Computed values

At the r²SCAN+D3(BJ) level, UO$_{2}$Br (space group Cmcm) (under uniaxial strain of +1.6% in the [100] direction) shows a largest spin moment on one atom of 0.878 μB, an energy relative to the unstrained cell of 5.903 meV/atom and a uniaxial stress, positive in tension of 5.580 GPa.
At the HSE level, PdCr2Te4 (space group C2/m) (on the lattice of PdTi2Te4) shows a largest spin moment on one atom of 3.321 μB.
According to r²SCAN, PtFe$_{4}$ (space group I4/m) (all spins aligned parallel) has a largest spin moment on one atom of 3.003 μB.
According to LDA, Cu2MnSiS3Se (space group Cm) has a largest spin moment on one atom of 4.285 μB.
At the HSE level, Cu2MnSiSSe3 (space group Cm) (on the lattice of Cu2CdSiSSe3) shows a largest spin moment on one atom of 4.500 μB.
At the BEEF-vdW level, Y2Mn2Ga2C (space group C2/m) (remark: doubtful: the result may owe much to the strain of another method's geometry) shows a largest spin moment on one atom of 2.231 μB.
At the HSE level, K2PbMnV2O8 (space group P-3m1) shows a largest spin moment on one atom of 4.571 μB.
According to GGA-PBEsol, FeRb$_{3}$O$_{4}$ (space group I4/mmm) (using the K$_{3}$FeO$_{4}$ cell parameters) (remark: doubtful: two programs disagree under PBEsol) has a largest spin moment on one atom of 1.054 μB.
Measurements on RuSrO3 (Pnma) find an ordered moment of 1.4 μB (for Ru, neutron powder diffraction). According to HSE, RuSrO$_{3}$ (space group Imma) has a largest spin moment on one atom of 1.447 μB.
According to LDA (VWN), AgCr$_{2}$S$_{4}$ (space group Fd$\bar{3}$m) (collinear uudd ordering) has a largest spin moment on one atom of 2.361 μB and an energy relative to the parallel start of 89.74 meV per Cr atom.
At the PBEsol+SOC level, TiNaSe$_{2}$ (space group C2/c) shows a largest spin moment on one atom of 0.845 μB and a largest orbital moment on one atom, in size of 0.007 μB.
At the LDA level, La2MnZnAs2S2 (space group P-4m2) shows a largest spin moment on one atom of 3.480 μB.